Computed values

Within r²SCAN+D3(BJ), γ-GaSe (space group R3m, No. 160) is found to have an average volume per atom of 24 A^3/atom. Experiment gives GaSe (P63/mmc) a volume of 24.24 Å³/atom (diffraction).
Within HSE06, rhombohedral Sn₂Hg₂ZnS₅ (space group R3m, No. 160) is found to have an effective mass of electrons of 0.84 m_e.
monoclinic MgNb₂O₆ (space group P2₁/c, No. 14) was studied in AM05, where its theoretical smallest valence-to-conduction band gap at the same k-point equals 3.041 eV. Experimentally, MgNb2O6 (Pbcn) has an optical gap of 4.2 eV (single crystal, 15 K, optical absorption edge).
monoclinic HfTiMo₂Si₄ (space group Pm, No. 6) was studied in HSE06, where its theoretical band gap equals 0.0 eV.
orthorhombic SrLiIn₄Pd₂ (space group Immm, No. 71) was studied in PET-OMat-S (machine-learned potential), where its E_f equals -0.5 eV atom⁻¹.
Within r2SCAN, alpha-Sc is found to have an out-of-plane (c-axis) ρλ product of 5.078 10⁻¹⁶ Ω m².
rhombohedral YLiSTe (space group R3̄m, No. 166) was studied in HSE06, where its theoretical smallest valence-to-conduction band gap at the same k-point equals 3.217 eV.
zircon-type HfSiO₄ (-1% uniaxial strain along [110]) was studied in PET-MAD-S 1.6 (machine-learned potential), where its isotropic average of the lattice thermal conductivity tensor at 300 K equals 21.21 W/(m·K), its κ_L perpendicular to c at 300 K equals 19.58 W/(m·K), its lattice thermal conductivity parallel to c (300 K) equals 24.46 W/(m·K) and its mean phonon thermal conductivity κ_ph at 300 K, excluding phonon-isotope scattering equals 21.38 W/(m·K). When unstrained HfSiO4 (I41/amd) is measured, the thermal conductivity is 13.3 W/(m K) (polycrystal, 97.6% dense, 303 K, laser flash and hot disk) and the thermal conductivity is 11 W/(m K) (polycrystal, 295 K).
Within rev-vdW-DF2, trigonal Mg₂SeCl₂ (space group P3̄m1, No. 164) is found to have a lowest zone-center optical phonon frequency (negative if imaginary) of 93.89 1/cm, an isotropic average of the lattice thermal conductivity tensor at 300 K of 4.228 W/(m·K), a κ_L perpendicular to c at 300 K of 5.768 W/(m·K), a lattice thermal conductivity parallel to c (300 K) of 1.146 W/(m·K) and a mean phonon thermal conductivity κ_ph at 300 K, excluding phonon-isotope scattering of 4.306 W/(m·K).
tetragonal MgHfZn (space group I4mm, No. 107) was studied in LDA, where its average volume per atom equals 18 A^3/atom.
orthorhombic Y₂Ni₂Ga (space group Immm, No. 71) was studied in PBEsol, where its lowest zone-center optical phonon frequency (negative if imaginary) equals 127.9 1/cm.
monoclinic Ti₂VCN₂ (space group Cm, No. 8) was studied in PBEsol+DMFT, where its theoretical band gap equals 0.0 eV.
tetragonal Ti₃WCN₃ (space group P4/mmm, No. 123) was studied in SevenNet-l3i5 (machine-learned potential), where its bulk modulus B_0 equals 294 GPa.
Within HSE06, tetragonal NiPdSi₄ (space group P4/mmm, No. 123) is found to have a theoretical band gap of 0.0 eV.
monoclinic Zn₈S₆TeSe (space group Pm, No. 6) was studied in r2SCAN, where its E_f equals -0.9 eV atom⁻¹.
Within PBE0-1/3, trigonal Ca₂MgSe₃ (space group P3̄m1, No. 164) is found to have a theoretical band gap of 4.4 eV.
NbVMo2 (space group P4/mmm) was studied in PET-OMAD-S (machine-learned potential), where its E_f equals -0.1 eV atom⁻¹.
Within PET-OMat-S+D3(BJ) (machine-learned potential), VNO5 (space group P4/nmm) (remark: without LO-TO splitting) is found to have an ω_max(Γ) of 998 1/cm.
tetragonal BaPtIn₅ (space group P4/mmm, No. 123) was studied in PBEsol, where its bulk modulus B_0 equals 57 GPa.
tetragonal Pt₅InGe (space group P4/mmm, No. 123) was studied in r2SCAN, where its ρ_ab (phonon-limited, 300 K) equals 15.82 μΩ-cm, its c-axis electron-phonon resistivity at 300 K equals 16.91 μΩ-cm, its λ_e-ph equals 0.303 and its electronic mean free path ℓ at 300 K equals 10.79 nm.
tetragonal LiAlSiSe₄ (space group I4̄, No. 82) was studied in PET-OMat-S (machine-learned potential), where its E_f equals -0.8 eV atom⁻¹.
Within PBEsol, rhombohedral B₇P₂As₃Sb₂ (space group R3m, No. 160) (+3.6% biaxial strain in the (11-20) plane) is found to have a lowest zone-center optical phonon frequency (negative if imaginary) of 61.91 1/cm.
Within rVV10, triclinic NS₂O (space group P1̄, No. 2) (at 4 GPa) is found to have an average volume per atom of 15 A^3/atom.
In5As4Sb (space group I-4m2) was studied in r2SCAN, where its a-axis length equals 4.390 Å, its lattice parameter c equals 30.91 Å, its calculated density equals 5.549 g/cm3, its average nearest-neighbor distance ⟨d_NN⟩ equals 2.672 Å, its shortest Sb–neighbor distance in the first coordination shell equals 2.791 Å and its maximum distance from Sb to its first-shell neighbors equals 2.791 Å.